{"formula": "Ti3S4SeTe", "sg": "P3m1", "case": "external pressure of 8 GPa", "xc": "TASK", "average DOS within approximately ±0.2 eV of the Fermi level [states/eV per atom]": 0.270}
{"formula": "BaCoRh4P2", "sg": "Immm", "xc": "DFT-PBEsol", "theoretical density [g/cm3]": 9.096, "avg. NN distance r_NN [Å]": 2.376, "a [Å]": 3.812, "cell parameter along the b axis [Å]": 6.775, "cell parameter along the c axis [Å]": 9.470, "Ba-site bond length averaged over the 24 nearest neighbours [Å]": 3.448}
{"formula": "K2HgGeSe4", "sg": "I-42m", "xc": "DFT (LDA)", "remark": "doubtful", "hole effective mass (harmonic mean over directions) [m_0]": 0.944}
{"formula": "Ti2V2Si2C", "sg": "Cm", "xc": "PET-OMAD-S (machine-learned potential)", "V/N [Å3/atom]": 12.9}
{"formula": "Li2Ge2Te3", "sg": "C2/m", "xc": "DFT-HSE06", "V/N [Å3/atom]": 29.0}
{"formula": "beta-Li3PO4", "sg": "Pmn21", "case": "uniaxial strain ∥ [100]: -3%", "experimental value": "unstrained Li3PO4 (Pmn21): volume = 9.72 Å³/atom (diffraction)", "xc": "mBEEF", "remark": "doubtful: the cell isn't fully relaxed", "V/N [Å3/atom]": 9.3}
{"formula": "KMg4PAs2", "sg": "P4/mmm", "case": "external pressure of 4 GPa", "xc": "QSGW", "computed E_g^dir [eV]": 1.755}
{"formula": "Rb2KHg3Sb2", "sg": "R-3m", "xc": "MACE-MPA-0 (machine-learned potential)", "remark": "doubtful: it relaxed to a cell whose proportions differ from the given one's by over 8%", "V/N [Å3/atom]": 41.7}
{"formula": "MgHg2ZnTe4", "sg": "R3m", "xc": "WC", "formation energy [eV atom⁻¹]": -0.33}
{"formula": "TaCo5Zn4", "sg": "P4/mmm", "case": "on the lattice of TaPd5Zn4", "xc": "PBEsol+DMFT", "largest persistent d-electron local moment in the paramagnet [Bohr magnetons]": 1.279, "largest instantaneous d-shell moment m_inst [Bohr magnetons]": 1.696, "effective mass enhancement": 4.494}
{"formula": "CaCoCu4O6", "sg": "Pmm2", "xc": "MVS", "average DOS within approximately ±0.4 eV of the Fermi level [states/eV per atom]": 0.457, "spin polarization P close to the Fermi level [%]": -24.55, "maximum local spin moment [Bohr magnetons]": 2.807}
{"formula": "FeGeAl", "sg": "I4mm", "xc": "DFT-r2SCAN", "average DOS within approximately ±0.2 eV of the Fermi level [states/eV per atom]": 0.190, "mean magnitude of the group velocity on the Fermi surface [10⁵ m/s]": 5.482, "spin polarization P close to the Fermi level [%]": 99.98, "maximum local spin moment [Bohr magnetons]": 1.303}